DFT results

[r2SCAN+rVV10] CaMgSn2Sb4 in No. 166: formation energy = -0.24 eV per atom
[an optimally tuned hybrid with spin-orbit coupling] CdIn3AsSe4 in No. 160: calculated band gap = 1.96 eV
[a fit to the RPA's screening (on r2SCAN's bands)] galena (lead sulphide) in No. 225: inverse range of the dielectric screening = 1.22 Å⁻¹
[r2SCAN+rVV10] alpha-PbO2-type SnO2 in Pbcn: volume = 11.8 Å³/atom [lab value: SnO2 (P42/mnm): volume 11.92 Å³/atom (diffraction)]
[optB86b-vdW] TiSiTe in P4/nmm: ρ = 5.75 g cm⁻³, E_compound − E_competing phases = 1 meV/atom, density of states at the Fermi energy = 0.27 per eV per atom
[r2SCAN+rVV10] alpha-sodium vanadium trioxide: calculated band gap = 3.59 eV [lab value: band gap 3.1 eV (powder, 295 K, diffuse reflectance)]
[HSE] Mg2ZnO3 in No. 164: net spin moment = 0.00 μB/atom
[r²SCAN] BaGd2O4 in No. 62, (100) surface plane: surface energy = 0.93 J/m2